Computed values

Formula & Symmetry & System & Functional & Average volume per atom [A^3/atom] & experimental value \\
\hline
Nb2Mo2SSe7 & P3m1 & - & LDA & 20 & - \\
BaCaRu2O6 & P4/mmm & - & SevenNet-l3i5 (machine-learned potential) & 13 & - \\
TiVGe2Si2 & C2 & - & PBEsol & 14 & - \\
Cd2SSe & P3m1 & +1% uniaxial strain along [0001] & revTPSS & 27 & - \\
monoclinic lithium cobalt rhodium oxide (Li2CoRhO4) & #12 & -1.5% isotropic strain within the (100) plane & PET-OMat-S (machine-learned potential) & 9 & - \\
orthorhombic zinc monoantimonide & - & - & PBEsol & 24 & volume 24.41 Å³/atom (diffraction) \\
Ta4Nb3C7 & R-3m & -3% biaxial strain in the (0001) plane & PBEsol & 11 & - \\
cubic K2PtH6 (potassium hexahydridoplatinate) & #225 & +2.4% isotropic strain within the (110) plane & PBE & 16 & - \\
cubic Ni (nickel) & #225 & -2.25% [110] uniaxial strain & EAM (force field) & 11 & unstrained Ni (Fm-3m): volume 10.94 Å³/atom (diffraction) \\
Ga3NPAs & P3m1 & - & r²SCAN & 18 & - \\
tetragonal K2Sn2H5Br & #123 & under 1 GPa pressure & WC & 20 & - \\
trigonal Pt2Al3 intermetallic & #164 & - & EAM (force field) & 16 & - \\
Ge3C & Cm & - & PBE & 18 & - \\
cubic Ba4NiZn intermetallic & #216 & - & PBE & 38 & - \\
paraelectric lithium tantalate & - & under 16 GPa pressure & PET-MAD-S 1.6 (machine-learned potential) & 10 & LiTaO3 (R3c) at ambient pressure: volume 10.57 Å³/atom (293 K, diffraction) \\
monoclinic hafnium titanium nitride (Hf3Ti5N8) & #10 & +3% isotropic strain within the (001) plane & PET-OMat-S (machine-learned potential) & 11 & - \\
orthorhombic tungsten molybdenum carbide (WMoC2) & #25 & -1.6% [010] uniaxial strain & PBEsol & 10 & - \\
rhombohedral indium aluminum antimonide (InAlSb2) & #160 & - & PBEsol & 32 & - \\
rhombohedral iron indium oxide (Fe2InO4) & #166 & - & PET-OMat-S (machine-learned potential) & 12 & - \\
CrSi2 & P6422 & - & LDA & 11 & volume 12.02 Å³/atom (diffraction) \\
tetragonal gallium aluminum antimonide (GaAlSb2) & #115 & - & RPBE & 31 & - \\
trigonal Si2GeSn & #156 & +0.8% [11-20] uniaxial strain & PET-MAD-S 1.6 (machine-learned potential) & 24 & - \\
trigonal Ge2C & #156 & - & PBEsol & 15 & - \\
trigonal AgSb2AlS5 & #156 & - & rev-vdW-DF2 & 21 & - \\
trigonal tin oxide (Sn6O) & #162 & under 2 GPa pressure & PBEsol & 23 & - \\
tetragonal MgZr2N3Cl & #123 & - & r²SCAN & 14 & - \\
tetragonal HfTeF2 & #123 & - & RPBE & 25 & - \\
delta-titanium nitride & - & - & LDA & 9 & volume 9.51 Å³/atom (diffraction) \\
tetragonal sodium manganese indium telluride (NaMn2InTe4) & #121 & +1.5% [110] uniaxial strain & SevenNet-l3i5+D3(BJ) (machine-learned potential) & 34 & - \\
IrO2 & Pa-3 & - & optB88-vdW & 10 & IrO2 (P42/mnm): volume 10.68 Å³/atom (diffraction) \\
hexagonal Al2SeS & #187 & - & PET-OMAD-S+D3(BJ) (machine-learned potential) & 22 & - \\
orthorhombic lanthanum titanium aluminum oxide (La2TiAl3O9) & #65 & - & MACE-MPA-0 (machine-learned potential) & 11 & - \\